Computed values

When unstrained Cu2ZnSnSe4 (I-42m) is measured, the volume is 22.93 Å³/atom (diffraction). With GGA-PBE, we obtain for kesterite CZTSe [I-4] (-3% [001] uniaxial strain) a volume per atom of 23.8 A^3/atom.

Calculations on AuTe2I [Pmma] ((001) in-plane biaxial strain of -1%) with GGA-PBEsol yield a computed energy gap of 0.00 eV.

Calculations on Li2AsBiO6 [R3] with PET-OMAD-S+D3(BJ) (machine-learned potential) yield a VRH shear modulus G of 38.57 GPa, an E_VRH of 100.0 GPa, an elastic tensor component C11 of 224.1 GPa, an elastic tensor component C12 of 95.62 GPa, an elastic tensor component C13 of 19.70 GPa and an elastic tensor component C33 of 105.2 GPa.

With GGA-PBE, we obtain for MoReS2Se2 [P-6m2] ((0001) biaxial strain, ε∥ = +1%, ε⊥ = 0) a density of states within about 0.2 eV of the Fermi energy of 0.560 states/eV per atom.

Calculations on GeSnO4 [Cmmm] with GGA-PBE yield a computed Eg (direct) of 0.472 eV.

With r²SCAN, we obtain for NbZr3O8 [I4/mmm] (under an applied pressure of 6 GPa) a cell parameter a of 5.026 Å, a c lattice constant of 10.05 Å, a crystal density of 6.470 g/cm^3, an average nearest-neighbor distance of 2.164 Å, a shortest bond length from O to its first coordination sphere of 2.157 Å and a maximum distance from O to its first-shell neighbors of 2.183 Å.

Calculations on GeC [R-3m] (at 4.5 GPa) with PBE+D3 yield a volume per atom of 14.3 A^3/atom.

Calculations on In3P2As [Pmn21] with GGA-PBEsol yield a heat of formation of -0.19 eV per atom.

With PET-MAD-S 1.6+D3(BJ) (machine-learned potential), we obtain for InGa5Te6 [Cm] a volume per atom of 31.1 A^3/atom.

Calculations on WMo3S4Se4 [Pm] ((001) in-plane biaxial strain of +1%) with HSE06@PBE yield a computed energy gap of 1.15 eV.

With r²SCAN, we obtain for CoNiSi4 [R-3m] (-2% biaxial strain in the (0001) plane) a density of states within about 0.2 eV of the Fermi energy of 0.164 states/eV per atom, a strain energy Es of 13.54 meV per atom and a half-trace of the in-plane stress tensor (compression negative) of -8.641 GPa.

Calculations on Fe2CoPt [Cmmm] with GGA-PBE yield a density of states within about 0.2 eV of the Fermi energy of 0.952 states/eV per atom, a Fermi velocity averaged over the Fermi surface of 2.937 10⁵ m/s, a spin polarization around the Fermi energy of -63.34 % and a largest atomic spin magnetic moment of 2.723 Bohr magnetons.

Calculations on Zr4WC5 [R-3m] (-1.5% uniaxial strain along [0001]) with GGA-PBEsol yield a cell parameter a of 3.262 Å, a c lattice constant of 39.24 Å, a crystal density of 8.385 g/cm^3, an average nearest-neighbor distance of 2.279 Å, a shortest bond length from W to its first coordination sphere of 2.208 Å and a maximum distance from W to its first-shell neighbors of 2.208 Å.

As measured, SrTiO3 (Pm-3m) has a smallest direct gap of 3.75 eV (perovskite, ellipsometry). With LDA, we obtain for cubic SrTiO3 [Pm-3m] a computed Eg (direct) of 2.125 eV.

Experimentally, unstrained NaReO4 (I41/a) has a density of 5.24 g/cm³. Experimentally, unstrained NaReO4 (scheelite, I41/a) has a = 5.362, c = 11.718 Å. With GGA-PBEsol, we obtain for scheelite-type sodium perrhenate ((001) in-plane biaxial strain of +2.4%) a cell parameter a of 5.512 Å, a c lattice constant of 11.32 Å, a crystal density of 5.273 g/cm^3, an average nearest-neighbor distance of 1.873 Å, a shortest bond length from O to its first coordination sphere of 1.752 Å and a maximum distance from O to its first-shell neighbors of 1.752 Å.

With GGA-PBE, we obtain for Cd2Mg2S3Se [Pmm2] a computed Eg (direct) of 1.810 eV.